DFT results

compound  space group  case  method  shear modulus [GPa]  Young's modulus of elasticity [GPa]  observed
WMoC2  P-6m2  -  r²SCAN  275  665  -
BaLa8  I4/mmm, no. 139  -  r2SCAN+rVV10  11  28  -
HfMo2O8  P6_3/m, no. 176  -  r²SCAN  5  13  -
Au2SiS3  P-1, no. 2  -  r²SCAN  5  12  -
RaSiO3  C2/c, no. 15  -  r²SCAN  30  77  -
Fe2Pd7  C2/m, no. 12  -  r²SCAN  62  167  -
Lu2Ge2O7  C2/m, no. 12  nonmagnetic calculation  r²SCAN  55.7  148  -
NbO2Cl  P4/n  -  r²SCAN  12  33  -
Nb5AlSb3  P63/mcm  -  r²SCAN  23  66  -
LiAgF6  R-3, no. 148  -  r2SCAN+rVV10  22  53  -
Na2Pd2In  Immm, no. 71  -  r2SCAN+rVV10  19  50  -
CoAlO2(OH)2  Pm, no. 6  -  r2SCAN+rVV10  68  177  -
NiGe2O6  P42/mnm  -  r²SCAN  134  340  -
BaLa3SbTe3  P6_3mc, no. 186  -  r2SCAN+rVV10  26  66  -
GdGa23B8N32  P1, no. 1  -  r²SCAN  98  251  -
Yb6Mg2Sb2Te5  R-3m, no. 166  -  r2SCAN+rVV10  32  77  -
SrSc2S4  Cmcm, no. 63  -  r2SCAN+rVV10  43  109  -
monoclinic wolframite-type CuWO4  P2/c, no. 13  -  r2SCAN+U  59  156  -
Li2Mg12InGaS16  P4/mmm, no. 123  -  r²SCAN  53  129  -
La6Zn2O6Te2Se3  Imm2, no. 44  -  r²SCAN  27  71  -
Ti2BiO  I4/mmm, no. 139  -  r²SCAN  10  29  -
TlGeCl3  Pc  -  r2SCAN+rVV10  5  13  -
Ta2ReCoAl2  C2/m, no. 12  -  r²SCAN  113  288  -
Ca3Cd2As2Se2  R-3m, no. 166  -  r2SCAN+rVV10  35  87  -
Eu6ClF13  P21/m  -  r²SCAN  32  83  -
CoNiAlSi2  P3m1  -  r²SCAN  107  271  -
LaIrIn  P-62m, no. 189  -  r²SCAN  31  84  -
NdBN2  R-3c  -  r²SCAN  70  184  -
SrCu6In6  Immm  -  r²SCAN  49  122  -
LiHo3Se4  I4/mmm, no. 139  -  r²SCAN  46  114  -
Nb2O5  Pnma, no. 62  -  r²SCAN  44  110  Nb2O5 (P2/m): shear modulus 58.5 GPa (polycrystal, 295 K, sonic resonance); Nb2O5 (phase not stated): Young's modulus 180 GPa (298 K)
Li16Zn8Al16Se37S2  P1, no. 1  -  r2SCAN+rVV10  20  52  -